DFT results

crystal & space group & method & result & experimental value \\
\hline
Y4Ni3Ga & Pmm2, no. 25 & PET-OMat-S (machine-learned potential) & G_H 18.02 GPa; Young's modulus E in the Hill approximation 49.86 GPa; highest Γ-point phonon frequency of the simulation cell 201.0 cm⁻¹; ν_VRH 0.383; aggregate compressional wave velocity V_P 4.008 km s⁻¹; polycrystalline transverse sound velocity 1.743 km s⁻¹ & - \\
Y2CuAl3 & P3m1 & PET-OMat-S (machine-learned potential) & G_H 52.00 GPa; Young's modulus E in the Hill approximation 126.3 GPa; elastic tensor component C11 153.7 GPa; elastic tensor component C12 50.25 GPa; elastic tensor component C13 44.83 GPa; elastic tensor component C33 96.02 GPa & - \\
TaNb3N5 & Cm, no. 8 & PET-MAD-S 1.6 (machine-learned potential) & G_H 132.2 GPa; Young's modulus E in the Hill approximation 339.2 GPa; highest Γ-point phonon frequency of the simulation cell 613.4 cm⁻¹; energy of mixing ΔE_mix (reference states: Ta4N5 and Nb4N5, both in space group I4/m) -11.66 meV atom⁻¹; ν_VRH 0.282; aggregate compressional wave velocity V_P 7.080 km s⁻¹ & - \\
Al3B2N4P & Imm2, no. 44 & PET-OMat-S (machine-learned potential) & G_H 121.0 GPa; Young's modulus E in the Hill approximation 300.9 GPa; highest Γ-point phonon frequency of the simulation cell 967.7 cm⁻¹; energy of mixing ΔE_mix (reference states: B5N4P and Al5N4P, both in space group Imm2) 151.0 meV atom⁻¹; ν_VRH 0.243; aggregate compressional wave velocity V_P 10.57 km s⁻¹ & - \\
HgSiO3 & R-3c, no. 167 & MACE-MPA-0 (machine-learned potential) & G_H 77.85 GPa; Young's modulus E in the Hill approximation 208.4 GPa; elastic tensor component C11 378.9 GPa; elastic tensor component C12 183.7 GPa; elastic tensor component C13 102.7 GPa; elastic tensor component C33 403.6 GPa & - \\
MgCd2S2Te & Cm, no. 8 & SevenNet-0 (machine-learned potential) & G_H 12.62 GPa; Young's modulus E in the Hill approximation 34.55 GPa; ν_VRH 0.368; aggregate compressional wave velocity V_P 3.741 km s⁻¹; polycrystalline transverse sound velocity 1.707 km s⁻¹; Debye temperature Θ_D from the average sound velocity 188.3 K & - \\
zinc(II) selenide & Cmc2_1, no. 36 & PBEsol & G_H 28.14 GPa; Young's modulus E in the Hill approximation 73.76 GPa; ν_VRH 0.310; aggregate compressional wave velocity V_P 4.370 km s⁻¹; polycrystalline transverse sound velocity 2.292 km s⁻¹; Debye temperature Θ_D from the average sound velocity 270.9 K & ZnSe (F-43m): shear modulus = 29.1 GPa, Young's modulus = 70.3 GPa (polycrystal, CVD), longitudinal speed of sound = 4.37 km/s, transverse speed of sound = 2.46 km/s, Debye temperature = 276 K; ZnSe (sphalerite, F-43m): Poisson's ratio = 0.28 (CVD material) \\
KRbPt2F12 & R-3m & PET-MAD-S 1.6 (machine-learned potential) & G_H 9.32 GPa; Young's modulus E in the Hill approximation 24.50 GPa; elastic tensor component C11 40.59 GPa; elastic tensor component C12 18.34 GPa; elastic tensor component C13 8.08 GPa; elastic tensor component C33 47.37 GPa & - \\
Ba3Au3In6SiGe2 & Fmm2, no. 42 & PET-OMat-S (machine-learned potential) & G_H 23.85 GPa; Young's modulus E in the Hill approximation 61.51 GPa; highest Γ-point phonon frequency of the simulation cell 261.9 cm⁻¹; energy of mixing ΔE_mix (reference states: BaAuIn2Ge and BaAuIn2Si, both in space group I4mm) 0.488 meV atom⁻¹; ν_VRH 0.289; aggregate compressional wave velocity V_P 3.212 km s⁻¹ & - \\
Pt2Au2Mg3Ag & R-3m, no. 166 & MACE-MPA-0 (machine-learned potential) & G_H 24.91 GPa; Young's modulus E in the Hill approximation 68.94 GPa; elastic tensor component C11 128.4 GPa; elastic tensor component C12 76.80 GPa; elastic tensor component C13 77.93 GPa; elastic tensor component C33 175.7 GPa & - \\
Co3Pd3HfGe4 & Pm, no. 6 & PET-OMat-S (machine-learned potential) & G_H 52.72 GPa; Young's modulus E in the Hill approximation 141.9 GPa; highest Γ-point phonon frequency of the simulation cell 304.9 cm⁻¹; energy of mixing ΔE_mix (reference states: Co6HfGe4 and Pd6HfGe4, both in space group P-6m2) 40.05 meV atom⁻¹; ν_VRH 0.346; aggregate compressional wave velocity V_P 4.757 km s⁻¹ & - \\
BaRhZn2 & R3m & PET-OMat-S (machine-learned potential) & G_H 15.88 GPa; Young's modulus E in the Hill approximation 42.71 GPa; elastic tensor component C11 97.08 GPa; elastic tensor component C12 57.60 GPa; elastic tensor component C13 15.05 GPa; elastic tensor component C33 67.16 GPa & - \\